Compound, Symmetry, System, Functional, Work function φ [eV], experimental value
Sc2BiTe, R-3m, (10-14) surface, r2SCAN+rVV10, 3.55, -
Fe3Ni6Zn(2 0 1) surface, #11, -, DFT-r2SCAN, 4.31, -
body-centered cubic K(3 2 1) surface, -, -, DFT-r2SCAN, 2.26, K (Im-3m): work function 2.29 eV
MgRh2Si(2 1 0) surface, #225, -, DFT-r2SCAN, 3.75, -
HoTe3(0 1 0) surface, #63, -, r2SCAN+D3, 4.90, -
CaB4(1 0 0) surface, #127, -, r2SCAN+rVV10, 3.69, -
La16Pd15ZnSb32(0 0 1) surface, #121, -, r2SCAN+rVV10, 4.46, -
CaPt3(1 1 1) surface, #221, -, DFT-r2SCAN, 3.80, -
CsCl-type HfRu(2 1 1) surface, -, -, r2SCAN+rVV10, 3.56, -
Tb2Ir2Be, C2/c, (11-1) surface, DFT-r2SCAN, 3.16, -
YZr4N4(1 1 0) surface, #87, -, DFT-r2SCAN, 2.52, -
Mg3Ag2(11-20) surface, #166, -, DFT-r2SCAN, 4.04, -
ZrCuSn(0 1 3) surface, #62, -, DFT-r2SCAN, 4.20, -
L12 NbIr3(2 2 1) surface, -, -, DFT-r2SCAN, 4.71, -
CuRh2Te4, Fd-3m, (310) surface, DFT-r2SCAN, 4.64, -
Mg3Ag4Ga(11-20) surface, #166, -, DFT-r2SCAN, 4.23, -